DFT results

GaNi$_{2}$Ti$_{2}$ (#65) by DFT (PBEsol) (remark: without LO-TO splitting) -> top zone-centre optical mode 282 cm-1
IrMn$_{3}$Hf$_{2}$ (#166) by SevenNet-0 (machine-learned potential) (remark: not the ground state; doubtful: it relaxed to a cell whose proportions differ from the given one's by over 8%) -> G$_{Hill}$ 40.04 GPa, VRH Young's modulus 111.6 GPa, C$_{11}$ 238.6 GPa, C$_{12}$ 141.0 GPa, C$_{13}$ 141.0 GPa, C$_{33}$ 242.2 GPa
CuSi$_{2}$ (#225) by HSE06 hybrid DFT -> atomic volume 14.9 Å³/atom
GaInCuKTe$_{4}$ (#82) by DFT (PBEsol) -> theoretical energy gap 0.00 eV
BiSb$_{3}$S$_{4}$F$_{4}$ (#6) by r2SCAN+D3(BJ) -> average distance between Bi and its 6 nearest neighbours 2.598 angstrom, average distance between Sb and its 6 nearest neighbours 2.575 angstrom
SnZn$_{2}$O$_{4}$ (#121) by DFT-LDA -> formation energy per atom -1.57 eV per atom
GeO$_{2}$ (#72), pressure: 6 GPa by r2SCAN+D3(BJ) -> atomic volume 11.7 Å³/atom [measured: GeO2 (P42/mnm) at ambient pressure: volume 9.23 Å³/atom (diffraction)]
AgCs$_{2}$As (#63), +3% (001) biaxial strain by PET-OMAD-S (machine-learned potential) -> E(ε) − E(0) 6.452 meV/atom, avg. in-plane stress (+ = tension) 0.926 GPa
RbTlPdF3Br (Pm), -1% biaxial strain in the (001) plane by HSE06 hybrid DFT -> theoretical direct gap E$_{g}$,dir 2.895 eV
InAl4N5 (R-3m), at 4 GPa by DFT-LDA -> atomic volume 8.8 Å³/atom
Sr4IrAu (P4/mmm) by BLYP -> theoretical energy gap 0.00 eV
güggenite (Cu$_{2}$MgO$_{3}$) by HSE06 hybrid DFT -> density of states N(E) averaged over approximately E$_{F}$ ± 0.4 eV 0.227 states/eV per atom
NbZr$_{2}$B$_{6}$ (#191) by HSE06 hybrid DFT -> theoretical energy gap 0.00 eV
RuTi$_{3}$ (#71), cell parameters taken from Zr$_{3}$Ru by r2SCAN meta-GGA -> density of states N(E) averaged over approximately E$_{F}$ ± 0.2 eV 1.170 states/eV per atom, average Fermi velocity 1.938 10⁵ m/s
vacancy-ordered double perovskite Cs$_{2}$TeCl$_{6}$ (#225) by r2SCAN meta-GGA -> directionally averaged hole effective mass (harmonic mean) 2.271 m0
MgScTiCSn (#47), [010] axis strained uniaxially by +2.25% by DFT (PBEsol) -> min. optical phonon freq. at Γ (imag. as negative) 122.8 cm-1
C2H6Zn (P21/c) by HSE06+D3 -> theoretical energy gap 5.60 eV
B$_{2}$CSe (#122), cell parameters taken from B$_{2}$CS by r2SCAN meta-GGA -> mean distance to the closest neighbouring atom 1.713 angstrom, mean Se-site bond distance (CN = 4) 2.009 angstrom
GaB$_{3}$N$_{4}$ (#8) by mTASK -> theoretical energy gap 5.67 eV
Al$_{2}$MgSe$_{4}$ (#82) by r2SCAN+D3(BJ) -> ε$_{s}$ 7.4
Al$_{2}$IrRu$_{2}$Ti (#65) by DFT (PBEsol) (remark: without LO-TO splitting) -> top zone-centre optical mode 364 cm-1
Y3LuZn2In2 (I4mm) by HSE06 hybrid DFT -> longitudinal wave speed c$_{L}$ in a polycrystal 4.114 km/s, shear sound speed (polycrystalline) 2.410 km/s, θ$_{D}$ from the mean sound velocity 274.4 K
In$_{4}$HgAs$_{4}$Se (#160), cell parameters taken from HgIn$_{4}$As$_{4}$S by HISS -> theoretical direct gap E$_{g}$,dir 0.796 eV
AuSrBaAs (#216) by EV93 -> birefringence (n$_{e}$ − n$_{o}$) 0.000